Calculated properties

* FeIrMnPd [I4̄m2, No. 119]: PET-OMat-S (machine-learned potential) (remark: without LO-TO splitting) highest Γ-point phonon frequency 227 1/cm
* Fe₆GaGe [P4/mmm, No. 123]: PBEsol (remark: without LO-TO splitting) highest Γ-point phonon frequency 296 1/cm
* Co₃FeSi₂ [C2/m, No. 12]: MACE-MPA-0 (machine-learned potential) (remark: doubtful; without LO-TO splitting) highest Γ-point phonon frequency 329 1/cm
* thiourea (CH₄N₂S) [Pnma, No. 62], at 1.5 GPa: HSE06+D3 (remark: without LO-TO splitting) highest Γ-point phonon frequency 3600 1/cm [experiment: CH4N2S (Pnma) at ambient pressure: highest zone-centre phonon 3377 cm⁻¹ (powder, FTIR transmission)]
* AlLaSe₃ [R3̄c, No. 167]: PBEsol (remark: without LO-TO splitting) highest Γ-point phonon frequency 311 1/cm
* Mn₂P₂Zr [I4/mmm, No. 139]: SevenNet-l3i5 (machine-learned potential) (remark: doubtful: it relaxed to a cell whose proportions differ from the given one's by over 8%; without LO-TO splitting) highest Γ-point phonon frequency 397 1/cm
* BiO₅RbSr₂ [Immm, No. 71]: SevenNet-l3i5 (machine-learned potential) (remark: without LO-TO splitting) highest Γ-point phonon frequency 551 1/cm
* In₇Ti [Fm3̄m, No. 225]: PBEsol (remark: without LO-TO splitting) highest Γ-point phonon frequency 142 1/cm